DFT results

NaAlS2 (I-42d, No. 122) by DFT-r2SCAN → E_form -1.4 eV/atom
NaMoOCl5 (P1, No. 1) by r2SCAN+rVV10 → magnetic moment per atom 0.0 μB per atom
Ni6SiO8 (Fm-3m, No. 225) by r2SCAN+U → energy of the lowest non-ferromagnetic order relative to the ferromagnetic state -96 meV per magnetic atom
Mn7MoO12 (R3m, No. 160) by DFT-r2SCAN → average volume per atom 11 Å3/atom
Ni2ScRuO6 (R3, No. 146) by r2SCAN+U → density 5.70 g/cc
WOCl2 (P42/mcm, No. 132) by r2SCAN+U (remark: the magnetic order is undecided) → maximum local magnetic moment 1.23 Bohr magnetons, magnetic polarization J 0.27 T, energy of the lowest non-ferromagnetic order relative to the ferromagnetic state 0.0 meV per magnetic atom
K2NaAlF6 (Fm-3m) by DFT-r2SCAN → average volume per atom 13 Å3/atom; vs experimental value: volume 13.36 Å³/atom (diffraction)
FeTcO4 (C2/m, No. 12) by r2SCAN+U → bulk modulus B0 212 GPa